Simulation summary

r2SCAN run on α-molybdenum monoboride finished: cell parameter a = 3.115 Å, cell parameter along the c axis = 16.97 Å, density = 8.613 g/cm^3, mean nearest-neighbour (NN) spacing = 2.089 Å, Mo–neighbour distance averaged over the 7 closest atoms = 2.346 Å [lab value: a = 3.1, c = 16.97 Å (tetragonal), density 8.65 g/cm³ (α)]
PBEsol run on CrRh3Zn2 (P4/mmm) finished: cell parameter a = 2.964 Å, cell parameter along the c axis = 8.957 Å, density = 10.37 g/cm^3, mean nearest-neighbour (NN) spacing = 2.556 Å, Rh–neighbour distance averaged over the 8 closest atoms = 2.574 Å
r2SCAN run on ordered LaZr0.5Ti0.5Si (P-4m2, tetragonal) finished: cell parameter a = 4.235 Å, cell parameter along the c axis = 8.009 Å, density = 5.468 g/cm^3, mean nearest-neighbour (NN) spacing = 2.901 Å, Si–neighbour distance averaged over the 4 closest atoms = 2.764 Å
r2SCAN run on BaCaPb (Pnma, orthorhombic) finished: cell parameter a = 8.951 Å, unit cell dimension b = 5.356 Å, cell parameter along the c axis = 9.743 Å, density = 5.469 g/cm^3, mean nearest-neighbour (NN) spacing = 3.394 Å, Ca–neighbour distance averaged over the 4 closest atoms = 3.302 Å
r2SCAN run on SrNiSnGe2 (I4mm) finished: cell parameter a = 4.516 Å, cell parameter along the c axis = 10.26 Å, density = 6.514 g/cm^3, mean nearest-neighbour (NN) spacing = 2.623 Å, Sr–neighbour distance averaged over the 17 closest atoms = 3.439 Å
r2SCAN+rVV10 run on ordered Sn0.5Ge0.5Te, atomically thin sheet, two monolayers stacked with a 180° twist, tin above deeper-lying tellurium finished: cell parameter a = 4.135 Å, mean nearest-neighbour (NN) spacing = 2.856 Å, height difference Δz between the highest and lowest atoms = 13.87 Å, distance between the centres of the two layers = 8.426 Å
r2SCAN run on AuBaCu2Pt2 (Cccm, orthorhombic) finished: cell parameter a = 5.656 Å, unit cell dimension b = 9.472 Å, cell parameter along the c axis = 8.481 Å, density = 12.45 g/cm^3, mean nearest-neighbour (NN) spacing = 2.724 Å, Cu–neighbour distance averaged over the 8 closest atoms = 2.709 Å
r2SCAN run on AuRhTa (I4mm, tetragonal) finished: cell parameter a = 3.367 Å, cell parameter along the c axis = 8.648 Å, density = 16.29 g/cm^3, mean nearest-neighbour (NN) spacing = 2.710 Å, Au–neighbour distance averaged over the 10 closest atoms = 2.827 Å
HSE06 run on AlPSi (P3m1, trigonal) finished: cell parameter a = 3.856 Å, cell parameter along the c axis = 9.517 Å, density = 2.331 g/cm^3, mean nearest-neighbour (NN) spacing = 2.332 Å, P–neighbour distance averaged over the 4 closest atoms = 2.358 Å
r2SCAN run on Ti4Mo (I4/m) finished: cell parameter a = 7.254 Å, cell parameter along the c axis = 3.207 Å, density = 5.658 g/cm^3, mean nearest-neighbour (NN) spacing = 2.665 Å, Mo–neighbour distance averaged over the 8 closest atoms = 2.665 Å
r2SCAN run on ZrGaSn2 (I4/mmm) finished: cell parameter a = 4.271 Å, cell parameter along the c axis = 9.467 Å, density = 7.661 g/cm^3, mean nearest-neighbour (NN) spacing = 3.020 Å, Zr–neighbour distance averaged over the 12 closest atoms = 3.132 Å
HSE06+D3 run on ordered Ga0.5Al0.5Se0.5S0.5, atomically thin sheet, bilayer, 180° twist, Se on top of S finished: cell parameter a = 3.663 Å, mean nearest-neighbour (NN) spacing = 2.385 Å, height difference Δz between the highest and lowest atoms = 13.30 Å, distance between the centres of the two layers = 8.613 Å
r2SCAN run on CrAu5 (Cmmm) finished: cell parameter a = 4.112 Å, unit cell dimension b = 12.38 Å, cell parameter along the c axis = 4.069 Å, density = 16.63 g/cm^3, mean nearest-neighbour (NN) spacing = 2.871 Å, Cr–neighbour distance averaged over the 12 closest atoms = 2.883 Å
r2SCAN+rVV10 run on CaClSTl, atomically thin sheet, bilayer, 180° twist, Tl on top of S finished: cell parameter a = 4.036 Å, mean nearest-neighbour (NN) spacing = 2.805 Å, height difference Δz between the highest and lowest atoms = 12.83 Å, distance between the centres of the two layers = 8.025 Å
r2SCAN run on IrMoRhTa (Pmmm, orthorhombic) finished: cell parameter a = 3.887 Å, unit cell dimension b = 3.931 Å, cell parameter along the c axis = 3.965 Å, density = 15.68 g/cm^3, mean nearest-neighbour (NN) spacing = 2.764 Å, Ir–neighbour distance averaged over the 12 closest atoms = 2.777 Å
HSE06 run on AgH4Li3Se4 (P2, monoclinic) finished: cell parameter a = 5.973 Å, unit cell dimension b = 5.951 Å, cell parameter along the c axis = 6.414 Å, density = 3.270 g/cm^3, mean nearest-neighbour (NN) spacing = 1.856 Å, lattice angle β of the conventional cell = 92.18 degrees
r2SCAN run on Sc4RuCu2Ga (R-3m) finished: cell parameter a = 4.603 Å, cell parameter along the c axis = 22.66 Å, density = 5.724 g/cm^3, mean nearest-neighbour (NN) spacing = 2.768 Å, Cu–neighbour distance averaged over the 14 closest atoms = 3.011 Å
r2SCAN run on η-AuSn4 (Ccce, orthorhombic) finished: cell parameter a = 6.492 Å, unit cell dimension b = 12.04 Å, cell parameter along the c axis = 6.536 Å, density = 8.737 g/cm^3, mean nearest-neighbour (NN) spacing = 2.893 Å, Au–neighbour distance averaged over the 8 closest atoms = 2.898 Å [lab value: a = 6.516 Å (298 K, Bond X-ray diffractometry, on the paper's own axes); AuSn4 (η, PtSn4 type, Aea2): density 9.2 g/cm³]
PBEsol run on triiron aluminide (Pm-3n, cubic) finished: cell parameter a = 4.525 Å, density = 6.970 g/cm^3, mean nearest-neighbour (NN) spacing = 2.329 Å, Al–neighbour distance averaged over the 12 closest atoms = 2.530 Å [lab value: Fe3Al (DO3, Fm-3m): density 6.72 g/cm³ (listed for Cr-containing Fe3Al (about 5% Cr, minor Mo, Nb, Zr, B))]
r2SCAN run on CoHfNiSi3 (R3m, rhombohedral) finished: cell parameter a = 3.861 Å, cell parameter along the c axis = 20.04 Å, density = 7.323 g/cm^3, mean nearest-neighbour (NN) spacing = 2.345 Å, Co–neighbour distance averaged over the 8 closest atoms = 2.373 Å
r2SCAN run on L12 TiIr3 (Pm-3m) finished: cell parameter a = 3.857 Å, density = 18.07 g/cm^3, mean nearest-neighbour (NN) spacing = 2.728 Å, Ti–neighbour distance averaged over the 12 closest atoms = 2.728 Å [lab value: a = 3.858 Å (AuCu3 type)]
r2SCAN run on AsHf2Sc (Cmcm, orthorhombic) finished: cell parameter a = 3.554 Å, unit cell dimension b = 10.68 Å, cell parameter along the c axis = 8.635 Å, density = 9.664 g/cm^3, mean nearest-neighbour (NN) spacing = 2.753 Å, As–neighbour distance averaged over the 9 closest atoms = 2.828 Å
r2SCAN run on Ir3Mo (P63/mmc, hexagonal) finished: cell parameter a = 5.512 Å, cell parameter along the c axis = 4.396 Å, density = 19.31 g/cm^3, mean nearest-neighbour (NN) spacing = 2.713 Å, Mo–neighbour distance averaged over the 12 closest atoms = 2.736 Å [lab value: a = 5.487, c = 4.385 Å (polycrystal, X-ray powder diffraction)]
r2SCAN+D3(BJ) run on 3R-MoSe2 (R3m) finished: cell parameter a = 3.305 Å, cell parameter along the c axis = 19.45 Å, density = 6.871 g/cm^3, mean nearest-neighbour (NN) spacing = 2.526 Å, Mo–neighbour distance averaged over the 6 closest atoms = 2.527 Å [lab value: a = 3.292, c = 19.392 Å (3-layer polytype, powder); MoSe2 (hexagonal, P63/mmc): density 6.9 g/cm³ (298 K)]
r2SCAN run on InNb4Pd (Cmmm, orthorhombic) finished: cell parameter a = 3.467 Å, unit cell dimension b = 14.05 Å, cell parameter along the c axis = 4.397 Å, density = 9.192 g/cm^3, mean nearest-neighbour (NN) spacing = 2.800 Å, Nb–neighbour distance averaged over the 14 closest atoms = 3.040 Å
r2SCAN run on HfNNb2 (P4/nmm, tetragonal) finished: cell parameter a = 3.277 Å, cell parameter along the c axis = 11.24 Å, density = 10.40 g/cm^3, mean nearest-neighbour (NN) spacing = 2.328 Å, Hf–neighbour distance averaged over the 5 closest atoms = 2.290 Å
HSE06 run on SrAgBiSe3 (P21/m) finished: cell parameter a = 8.647 Å, unit cell dimension b = 4.225 Å, cell parameter along the c axis = 9.290 Å, density = 6.446 g/cm^3, mean nearest-neighbour (NN) spacing = 2.842 Å, lattice angle β of the conventional cell = 103.2 degrees
HSE06 run on zirconium dioxide (P42/nmc, tetragonal) finished: cell parameter a = 3.591 Å, cell parameter along the c axis = 5.198 Å, density = 6.106 g/cm^3, mean nearest-neighbour (NN) spacing = 2.073 Å, Zr–neighbour distance averaged over the 4 closest atoms = 2.073 Å [lab value: a = 5.11 Å (tetragonal, face-centred fluorite-type cell), density 6.1 g/cm³ (tetragonal, high-temperature form)]
HSE06 run on BaBiHZn (P3m1, trigonal) finished: cell parameter a = 4.653 Å, cell parameter along the c axis = 5.276 Å, density = 6.927 g/cm^3, mean nearest-neighbour (NN) spacing = 2.234 Å, Ba–neighbour distance averaged over the 3 closest atoms = 2.720 Å
r2SCAN run on Ag2BaSb2 (I4/mmm, tetragonal) finished: cell parameter a = 4.826 Å, cell parameter along the c axis = 11.92 Å, density = 7.137 g/cm^3, mean nearest-neighbour (NN) spacing = 3.020 Å, Sb–neighbour distance averaged over the 5 closest atoms = 2.865 Å
PBEsol run on CaBi2O4 (C2/m) finished: cell parameter a = 11.22 Å, unit cell dimension b = 3.503 Å, cell parameter along the c axis = 6.573 Å, density = 7.235 g/cm^3, mean nearest-neighbour (NN) spacing = 2.207 Å, lattice angle β of the conventional cell = 111.9 degrees
r2SCAN run on CoFeTa4 (I422, tetragonal) finished: cell parameter a = 6.047 Å, cell parameter along the c axis = 5.056 Å, density = 15.06 g/cm^3, mean nearest-neighbour (NN) spacing = 2.571 Å, Ta–neighbour distance averaged over the 15 closest atoms = 2.977 Å